Simulation summary

formula, space group, case, expt., functional, remark, result
stannite Cu2HgSnTe4, -, "rhenium-on-mercury substitution, 1 out of 4", -, HSE06, "doubtful: the moment doesn't fit the electron count, so bands are partly filled on this k-mesh", theoretical gap between filled and empty levels 0.000 eV; net spin moment of the cell 0.765 μB; largest spin moment on one atom 0.623 μB
Sc2Mo2C3, C2/m, -, -, PET-OMat-S (machine-learned potential), -, lowest optical phonon at the zone centre (negative if imaginary) 157.1 cm⁻¹
RbC, Pnma, -, "a = 9.048, b = 4.837, c = 9.932 Å (powder, on the paper's own axes)", PBEsol, -, lattice constant a 9.267 Å; lattice constant b 4.681 Å; lattice constant c 9.665 Å; density 3.088 g/cm³; mean distance to the nearest neighbour 2.178 Å; shortest distance between two atoms 1.266 Å
AgTaSe3, Cmcm, -, -, PBEsol, -, energy of formation -0.5 eV per atom
MgIn2Y3Zn3, Amm2, -, -, OFR2, -, theoretical band gap 0.0 eV
YZn2Ga2, I4/mmm, "La substituting for Y, 11.1% La", -, r2SCAN, "doubtful: the k-mesh, or the interpolation on it, may be too coarse", lattice constant a 4.120 Å; lattice constant c 10.67 Å
Li2MnF5, C2/c, "neutral fluorine vacancy (next to 3 Li and 1 Mn), 32-atom supercell", -, HSE06, -, theoretical gap between filled and empty levels 2.282 eV; net spin moment of the cell 1 μB; largest spin moment on one atom 4.273 μB
Pt5Se9Te, P3m1, "neutral selenium vacancy (site 3 of 9), pure-element reservoirs, 45-atom supercell", -, MACE-MPA-0 (machine-learned potential), doubtful: it includes the strain energy of another functional's geometry, defect formation energy 1.2 eV
AuClF, C2/c, -, -, HSE06+D3(BJ), -, volume 20 Å³ per atom
TiMo3S5Se3, Cm, "antimony-on-selenium substitution (site 2 of 3), 1 out of 6", -, r2SCAN, doubtful: it includes the strain energy of another functional's geometry, substitution energy 2.1 eV
MgGa2, -, "(0001) surface slab, ≈10 Å thick, Ga → In substitution at the outermost Ga sites", -, r2SCAN, doubtful, work function 4.4 eV
Hg2Zn3Se2Te3 (11-20) surface, R3m, 8.6 Å thick film, -, HISS, -, theoretical band gap 2.1 eV